1. monoclinic ordered W0.25Mo0.75 [C2/m], Immm order: PET-OMat-S (machine-learned potential) relative energy E_rel (reference: P2/m ordering) -1.438 meV per atom
2. W3Mo5 [Cmm2]: r2SCAN meta-GGA length of lattice vector a 3.160 Å, b-axis length 4.478 Å, lattice parameter c 17.87 Å, density 13.54 g cm⁻³, mean NN distance 2.734 Å, minimum distance from W to its nearest neighbors 2.737 Å
3. 2H-LiNbS2, at 4 GPa: DFT (PBEsol) atomic volume 14.8 Å3/atom; vs lab value: LiNbS2 (P63/mmc) at ambient pressure: volume = 15.49 Å³/atom (diffraction)
4. trigonal ordered Sn0.0625Ge0.9375 [P3m1]: DFT (PBEsol) calculated energy band gap 0.00 eV
5. B2NP [P-4m2]: MACE-MPA-0 (machine-learned potential) (remark: doubtful: it relaxed to a cell whose proportions differ from the given one's by over 8%) lowest zone-centre optic mode frequency (negative when imaginary) 313.2 cm-1
6. aluminum nitride: DFT (PBE) calculated smallest valence-to-conduction band gap at the same k-point 4.326 eV; vs lab value: band gap = 6.28 eV (wurtzite, 300 K)
7. monoclinic Mo2S6W [Cm], -1.5% uniaxial strain along [010]: PBE+D3(BJ) atomic volume 17.1 Å3/atom
8. CrNbCSi [R3m], -2.4% biaxial strain in the (0001) plane, other dimensions held: DFT (PBE) D(E) averaged from about 0.2 eV below to about 0.2 eV above EF 0.906 states/eV per atom, mean magnitude of the group velocity on the Fermi surface 2.704 10⁵ m/s, spin polarization P close to the Fermi level -9.80 %, largest single-site spin moment (m_max) 0.222 μB